Compound  Space group  System  Method  Theoretical E_gap [eV]  measured
hcp Al  P63/mmc  at 5 GPa  GW (G0W0 from PBEsol)  0.00  Al (phase not stated) at ambient pressure: band gap 0 eV (a metal, no gap)
Ba₃O₉SrTa₂  P6₃/m  -  B3PW91  6.07  -
HgO (mercury(II) oxide)  Pm3̄m  at the lattice parameters of CdO  optPBE-vdW  0.00  unstrained HgO (Pnma): band gap 2.19 eV (powder, photoconductivity)
Ga₄S₇Sn  Pc  biaxially strained by +2% in the (001) plane  GGA-PBEsol  1.93  unstrained Ga4S7Sn (Pc): band gap 3.1 eV
Pd₂S₆Si  C2/m  -  HSE06+D3(BJ)  1.03  -
Al₅Co₂Ti  P2/m  -  HSE  0.00  -
AlBa₂Ni  R3m  -  HSE  0.00  -
Al₄InN₂P₃  R3m  biaxially strained by +2% in the (0001) plane  GW (G0W0 from r2SCAN)  1.02  -
Co7Sn  Fm-3m  -  vdW-DF-cx  0.00  -
high quartz (silica)  -  -  mTASK  9.37  SiO2 (amorphous, fused silica): band gap 8.9 eV
chalcopyrite copper gallium sulfide  -  -  PBEsol+D3  0.73  band gap 2.38 eV (chalcopyrite, 298 K)
C₂N₂Se  Cmce  under 6 GPa pressure  rVV10  2.63  -